Computed values

crystal & symmetry & system & functional & remark & result & measured \\
\hline
Z-phase CrNbN & - & - & r2SCAN & - & density of states N(E) averaged over approximately E_F ± 0.2 eV 0.365 states/eV per atom & - \\
TaLaBa₂O₆ & #148 & (112̄0)-plane biaxial strain: -1.5%, cell clamped out of plane & HSE06 & doubtful: the cells may differ in a second way, such as a distortion that only some of them made, so their differences needn't come from the stated change & electron band mass 0.75 m0 & - \\
UNi2In & Fm-3m & +1.2% biaxial strain in the (001) plane & HSE06 & - & theoretical E_g 0.0 eV & unstrained UNi2In (MnCu2Al type, Fm-3m): band gap = 0 eV (a metal, no gap) \\
TaV2Ti2Si10 & I4/mmm & - & optPBE-vdW & doubtful: it includes the strain energy of another functional's geometry & heat of formation -0.2 eV atom⁻¹ & - \\
delafossite CoPdO₂ & - & - & N12 & - & density of states N(E) averaged over approximately E_F ± 0.2 eV 0.194 states/eV per atom; ⟨v_F⟩ 4.407 10⁵ m/s & - \\
Ti₂VSi₃C₆ & #156 & uniaxially strained by +2% along [112̄0] & HSE06 & - & density of states N(E) averaged over approximately E_F ± 0.4 eV 0.179 states/eV per atom & - \\
Sn₂PbSe₂Te & #36 & - & HSE06 & - & theoretical E_g 0.5 eV & - \\
CaRhCoP2 & I-4m2 & -0.75% biaxial strain in the (100) plane & PET-OMat-S (machine-learned potential) & - & cell volume per atom 15 Å3/atom & - \\
M-fergusonite NbLuO₄ & - & - & PBEsol & - & cell volume per atom 12 Å3/atom & - \\
C₁₄H₄Se₁₂ & #2 & - & rVV10 & - & harmonic mean of the directional hole effective masses 1.201 m0 & - \\
SnIn₂FeO₆ & #148 & magnetic ordering: ferromagnetic & r2SCAN & - & magnetization M 0.4 μB per atom & - \\
CaCu2O3 & Pmmn & -1.5% uniaxial strain along [100] & PBEsol & - & theoretical E_g 0.0 eV & - \\
TaSc₄P₅ & #71 & - & HSE06 & - & theoretical E_g 0.0 eV & - \\
AlB₄N₃P₂ & #160 & - & r2SCAN & - & cell volume per atom 9 Å3/atom & - \\
LiAg₂SbS₄ & #121 & - & HSEsol & - & electron band mass 0.26 m0 & - \\
SnGe₃Pb₆ & #160 & - & PBEsol & - & heat of formation 0.3 eV atom⁻¹ & - \\
Nb₃TaP₄ & #8 & - & PBEsol & - & cell volume per atom 16 Å3/atom & - \\
CrC₂ & #191 & - & PBEsol & not the ground state & calculated density 5.471 g/cm^3; avg. NN distance r_NN 1.823 Å; a 2.559 Å; lattice constant c 4.069 Å; average distance from the C site to its 3 nearest neighbors 1.477 Å & - \\
Heusler SnCo₂Ti & #225 & - & PET-OMat-S (machine-learned potential) & - & cell volume per atom 14 Å3/atom & volume = 14.02 Å³/atom (diffraction) \\
C₃H₃N₇S₃ & #2 & - & rVV10 & - & heat of formation 0.3 eV atom⁻¹ & - \\
CaK₂H₄ & #139 & - & SevenNet-0 (machine-learned potential) & - & lowest Γ-point phonon frequency excluding acoustic modes (imaginary reported as negative) 60.20 cm⁻¹ & - \\
Ca₆SO₂Br₆ & #162 & lattice fixed to that of Ca₆SO₂Cl₆ & r2SCAN+D3(BJ)-ATM & - & harmonic mean of the directional hole effective masses 0.706 m0 & - \\
Pb₂SeTe & - & nanosheet & PBEsol & doubtful & ionization potential (IP) 4.4 eV & - \\
NiZr₂As₂ & #194 & - & PET-OMat-S (machine-learned potential) & - & heat of formation -1.0 eV atom⁻¹ & - \\
AlHf₂O & #194 & - & HSE06 & - & elastic modulus C33 249.2 GPa; elastic modulus C44 114.5 GPa; polycrystalline Poisson's ratio ν (Hill average) 0.238; polycrystalline longitudinal sound velocity 5.243 km/s; transverse wave speed c_T in a polycrystalline solid 3.073 km/s; Debye temperature Θ_D from the average sound velocity 407.6 K & - \\
ZrRbBr₃ & #194 & - & LDA & - & density of states N(E) averaged over approximately E_F ± 0.2 eV 0.550 states/eV per atom & - \\
Au3Cu & Pm-3m & -1% biaxial strain in the (110) plane & PET-OMat-S (machine-learned potential) & - & strain energy E_s 1.249 meV atom⁻¹; average in-plane normal stress (+ tensile, − compressive) -1.208 GPa & - \\
Sc₆GeTe₄S & #12 & - & r2SCAN & - & a 6.976 Å; cell length b 12.39 Å; lattice constant c 6.973 Å; calculated density 5.192 g/cm^3; avg. NN distance r_NN 2.723 Å; lattice parameter β (conventional cell) 110.1 ° & - \\
C₂H₆Zn & #14 & - & r2SCAN+D4 & - & cell volume per atom 9 Å3/atom & - \\
NaCl-type HgTe & - & pressurized to 4 GPa & PBEsol & - & density of states N(E) averaged over approximately E_F ± 0.2 eV 0.513 states/eV per atom; ⟨v_F⟩ 9.609 10⁵ m/s & - \\
PtSi₂ & #58 & lattice fixed to that of PtGe₂ & LDA+SOC & - & density of states N(E) averaged over approximately E_F ± 0.2 eV 0.395 states/eV per atom & - \\
CuTePSe & R3m & - & PET-MAD-S 1.6 (machine-learned potential) & - & heat of formation 0.1 eV atom⁻¹ & - \\